At the derived from HSE06 and from r²SCAN's bands fitted to HSE06's (with spin-orbit coupling) level, Ba₂AsI (R3̄m) shows a bandgap calculated with spin–orbit coupling (SOC) of 1.76 eV.
At the HSE06, changed by as much as spin-orbit coupling changes PBE's level, Pb₃MgNb₂O₉ (Cmmm) (gap: HSE06, wavelength: 589, thickness: 500) shows a bandgap calculated with spin–orbit coupling (SOC) of 3.00 eV. Experimentally, Pb3MgNb2O9 (alloy, Pm-3m) has a band gap of 3.41 eV (spectroscopic ellipsometry).
According to derived from HSE06 and from r²SCAN's bands with HSE06's correction to the gap (with spin-orbit coupling), RbKSn₂O₃ (R3̄m) (temperature: 300, carriers: holes, doping: 19) has a bandgap calculated with spin–orbit coupling (SOC) of 1.63 eV.
At the derived from HSE06 and from r²SCAN's bands with HSE06's correction to the gap (with spin-orbit coupling) level, LuSI (Pmmn) (temperature: 300, carriers: holes, doping: 19) shows a bandgap calculated with spin–orbit coupling (SOC) of 3.14 eV.
According to derived from HSE06+D3 and from r²SCAN's bands fitted to HSE06's (with spin-orbit coupling), MgAl₂Se₄ (R3̄m) has a bandgap calculated with spin–orbit coupling (SOC) of 2.11 eV.
According to derived from HSE06 and from r²SCAN's bands fitted to HSE06's (with spin-orbit coupling), NaScS₂ (R3̄m) (temperature: 300, bands: hse06, carriers: holes, doping: 19) has a bandgap calculated with spin–orbit coupling (SOC) of 2.70 eV.
At the HSE06 (with r²SCAN's spin-orbit coupling added) level, Hg₆(PF₆)Te₄F₃ (R3) (gap: HSE06, wavelength: 589, thickness: 500) shows a bandgap calculated with spin–orbit coupling (SOC) of 3.58 eV and a calculated E_g^dir − E_g (with SOC) of 0.02 eV.
According to r²SCAN's bands with HSE06's correction to the gap (with spin-orbit coupling), SrH₂ (Fm3̄m) (temperature: 300, carriers: holes, doping: 19) has a bandgap calculated with spin–orbit coupling (SOC) of 1.79 eV.
At the HSE06 hybrid DFT level, Pb₄Sn(CO₃)₅ (P1) shows a bandgap calculated with spin–orbit coupling (SOC) of 3.96 eV.
At the derived from HSE06 and from r²SCAN's bands fitted to HSE06's (with spin-orbit coupling) level, ordered Ga₀.₅Al₀.₅S (P3m1) (temperature: 300, bands: hse06, carriers: holes, doping: 19) shows a bandgap calculated with spin–orbit coupling (SOC) of 2.14 eV.
According to derived from HSE06+D3 and from r²SCAN's bands fitted to HSE06's (with spin-orbit coupling), Y₂CI₂ (P3̄m1) (temperature: 300, bands: hse06, carriers: electrons, doping: 19) has a bandgap calculated with spin–orbit coupling (SOC) of 0.72 eV.